DFT results

r2SCAN+SOC predicts that NbMoWPt2Si6 (Cm) has a volume of 14 Å³/atom. MACE-MPA-0 (machine-learned potential) predicts that Zr2Fe3Si (P63/mmc) has a volume of 14 Å³/atom. PBEsol gives BaMgAuSi2 (F222) (remark: doubtful: it relaxed to a cell whose proportions differ from the given one's by over 8%) a volume of 21 Å³/atom. r2SCAN gives TiMo5N6 (I4/mmm) a volume of 11 Å³/atom. PET-OMat-S (machine-learned potential) gives WRu3SiGe (I4/mmm) a volume of 14 Å³/atom. r2SCAN+D3(BJ) gives Sc4CNS2 (P2/m) a volume of 15 Å³/atom. r2SCAN+D3(BJ)-ATM+SOC gives Zr2Rh2In (P4/mbm) a volume of 19 Å³/atom. LDA predicts that Nb4Co3 (P6/mmm) has a volume of 14 Å³/atom. PBEsol predicts that Rb2TeBr3ClI2 (Cm) has a volume of 36 Å³/atom. r2SCAN gives Cs2SrCdAs2 (P-4m2) a volume of 36 Å³/atom. SevenNet-0 (machine-learned potential) predicts that Ti3SnO8 (P2) has a volume of 11 Å³/atom. PET-OMAD-S (machine-learned potential) predicts that NaHClBr (Cm) has a volume of 26 Å³/atom. HSE06 gives LaCrCl5F (I4mm) a volume of 30 Å³/atom. PET-OMat-S+D3(BJ) (machine-learned potential) gives SrScAgTe2Se (Cmc21) a volume of 27 Å³/atom. PBEsol gives ordered LaTe0.75S0.25 (R-3m) a volume of 30 Å³/atom. LDA gives Ca2PbI6 (P-31m) a volume of 38 Å³/atom. r2SCAN gives V2Fe3Al (P4/mmm) a volume of 12 Å³/atom. r2SCAN gives Ni3Au2CuSn6 (P-3m1) a volume of 19 Å³/atom. r2SCAN gives Sr2AlGeAs (P21/m) a volume of 30 Å³/atom. HSE06 predicts that ordered Cd0.5Zn0.5SiAs2 (I-4) has a volume of 23 Å³/atom. Experiment gives Y5Sn3 (P63/mcm) a volume of 28.03 Å³/atom (diffraction). SevenNet-l3i5 (machine-learned potential) predicts that Y5Sn3 (I4/mcm) has a volume of 28 Å³/atom. PBEsol gives InSn2Te4 (I-42d) a volume of 33 Å³/atom. r2SCAN gives ScYAsBi (R3m) a volume of 26 Å³/atom. SevenNet-0 (machine-learned potential) gives Nb2C (niobium hemicarbide) (P-3m1) a volume of 14 Å³/atom.